formula, space group, system, method, remark, result, experiment
CoPt4, R-3m, spins parallel, PBEsol, -, lattice constant a 2.722 Å; c-axis length 33.37 Å; mass per unit volume 19.53 g/cm3; avg. NN distance rNN 2.636 Å, -
Ti2PtSiGe, "Immm, orthorhombic", -, HSE06, -, theoretical Eg 0.00 eV, -
TiN, "P-6m2, hexagonal", on the lattice of MoN, r2SCAN, -, K0 236 GPa, "unstrained TiN (rock-salt, Fm-3m): bulk modulus = 318 GPa"
Ir4HgGa3, P4/mmm, -, r2SCAN, -, density of states within about 0.2 eV of the Fermi energy 0.376 states/eV per atom, -
γ-WO3, -, -, HSE06, -, shortest O nearest-neighbour distance 1.759 Å; longest O bond length in the first coordination shell 1.986 Å, -
Co2Pd2GeSi, P4mm, -, SevenNet-l3i5 (machine-learned potential), without LO-TO splitting, highest optical phonon frequency at Γ 450 1/cm, -
Mg2Zn2S3Se, R3m, -, mBJ, -, mh* (harmonic average over directions) 0.822 m₀; median optical transition energy 7.805 eV, -
C4H20Cl6Ir2O6, "P-1, triclinic", -, HSE06+D3, -, lattice constant a 7.132 Å; b 7.414 Å; c-axis length 8.595 Å; mass per unit volume 3.001 g/cm3; avg. NN distance rNN 1.286 Å; shortest C nearest-neighbour distance 1.080 Å, "a = 7.144, b = 7.488, c = 8.636 Å (single crystal, 100 K, single-crystal X-ray diffraction, on the paper's own axes)"